{"formula": "(11-20) CsClF6 surface", "sg": "R-3", "case": "7.9 Å thin film", "xc": "hybrid DFT (HSE06)", "calculated energy gap [eV]": 4.93}
{"formula": "Ba2TeH2", "sg": "I4/mmm", "xc": "HISS+SOC", "calculated energy gap [eV]": 2.40}
{"formula": "HfZr2Ag", "sg": "P4/mmm", "case": "(110) surface, 8.9 Å film", "xc": "HSE12s", "calculated energy gap [eV]": 0.00}
{"formula": "CoCuPt2NiAl5", "sg": "Amm2", "xc": "HSE12", "calculated energy gap [eV]": 0.00}
{"formula": "(110) VRh4Pt4 surface", "sg": "I4/mmm", "case": "17.3 Å thin film", "xc": "DFT (r2SCAN)", "calculated energy gap [eV]": 0.00}
{"formula": "ordered Hf1.5Zr0.5Pd", "sg": "P4mm", "xc": "hybrid DFT (HSE06)", "calculated energy gap [eV]": 0.00}
{"formula": "(10-10) Hf2NiAsP surface", "sg": "P6_3/mmc", "case": "9.8 Å thin film", "xc": "hybrid DFT (HSE06)", "calculated energy gap [eV]": 0.00}
{"formula": "(110) Sr3PbTe4 surface", "sg": "P4/mmm", "case": "13.1 Å thin film", "xc": "DFT (r2SCAN)", "calculated energy gap [eV]": 2.04}
{"formula": "Rb2NiBr5", "sg": "I4mm", "xc": "hybrid DFT (HSE06)", "calculated energy gap [eV]": 1.05}
{"formula": "(110) MgAgSn surface", "sg": "I4/mmm", "case": "9.0 Å thin film", "xc": "hybrid DFT (HSE06)", "calculated energy gap [eV]": 0.00}
{"formula": "ε-FeSi", "sg": "P213", "expt.": "band gap = 0.07 eV (cubic B20, single crystal, infrared reflectivity)", "xc": "hybrid DFT (HSE06)", "calculated energy gap [eV]": 1.46}
{"formula": "(010) ordered ZnS0.25Se0.75 surface", "sg": "Cm", "case": "9.8 Å thin film", "xc": "BEEF-vdW", "calculated energy gap [eV]": 1.92}
{"formula": "La3RhSe2", "sg": "I4/mmm", "xc": "optB88-vdW", "calculated energy gap [eV]": 0.00}
{"formula": "Ni5Si", "sg": "P-62m", "xc": "r2SCAN+rVV10", "calculated energy gap [eV]": 0.00}
{"formula": "1T-TiS2", "sg": "P-3m1", "case": "sheet, 2 layers", "expt.": "TiS2 (P-3m1): band gap = 1.0 eV (film, 1 layer, ARPES)", "xc": "DFT (LDA)", "calculated energy gap [eV]": 0.00}
{"formula": "(010) BiAs3Se6 surface", "sg": "P2_1/m", "case": "5.7 Å thin film", "xc": "HISS+SOC", "calculated energy gap [eV]": 1.02}
{"formula": "(010) BaI4 surface", "sg": "P-1", "case": "15.7 Å thin film", "xc": "HLE17", "calculated energy gap [eV]": 1.56}
{"formula": "(010) CsSnF3 surface", "sg": "Pnma", "case": "9.0 Å thin film", "xc": "hybrid DFT (HSE06)", "calculated energy gap [eV]": 4.94}
{"formula": "PaO2", "sg": "Fm-3m", "case": "(110) surface, 7.6 Å film", "xc": "r2SCAN+SOC", "calculated energy gap [eV]": 0.00}
{"formula": "Ca3Pd2In3Ge", "sg": "P-62m", "xc": "HSE12s", "calculated energy gap [eV]": 0.00}
{"formula": "Sr2CuAgZn", "sg": "Cm", "xc": "DFT (LDA)", "calculated energy gap [eV]": 0.00}
{"formula": "(110) Sc3Te4 surface", "sg": "C2/m", "case": "11.6 Å thin film", "xc": "hybrid DFT (HSE06)", "calculated energy gap [eV]": 0.00}
{"formula": "Hf2TaC2N", "sg": "P3m1", "case": "(11-20) surface, 8.0 Å film", "xc": "DFT (r2SCAN)", "calculated energy gap [eV]": 0.00}
{"formula": "Au2Cu", "case": "(001)-cut slab, film thickness ~11 Å", "xc": "HISS", "calculated energy gap [eV]": 0.00}
{"formula": "IrRhNi2Al4", "case": "(11-20)-cut slab, thickness ≈ 8 Å, indexed as {110} in the underlying cubic cell, Co substituted for the outermost Al", "xc": "DFT-PBEsol", "calculated energy gap [eV]": 0.00}
{"formula": "(100) Cd4SnSe5 surface", "sg": "I4/mmm", "case": "6.0 Å thin film", "xc": "hybrid DFT (HSE06)", "calculated energy gap [eV]": 0.00}
{"formula": "Fe3Ni3Pd2", "sg": "Cmmm", "xc": "LAK", "calculated energy gap [eV]": 0.00}
{"formula": "(010) Ti2NbC surface", "sg": "C2/m", "case": "10.6 Å thin film", "xc": "HISS", "calculated energy gap [eV]": 0.00}
{"formula": "CaMgSb2", "case": "(100)-cut slab, thickness ≈ 9 Å, indexed as {100} in the underlying tetragonal cell", "xc": "HISS", "calculated energy gap [eV]": 0.45}
{"formula": "(010) In5N2AsSb2 surface", "sg": "Cm", "case": "4.0 Å thin film", "xc": "DFT (r2SCAN)", "calculated energy gap [eV]": 1.69}
{"formula": "NaLiZnSe2", "sg": "C2/m", "xc": "hybrid DFT (HSE06)", "calculated energy gap [eV]": 2.76}
{"formula": "(100) TaW5Mo surface", "sg": "Fmm2", "case": "7.9 Å thin film", "xc": "hybrid DFT (HSE06)", "calculated energy gap [eV]": 0.00}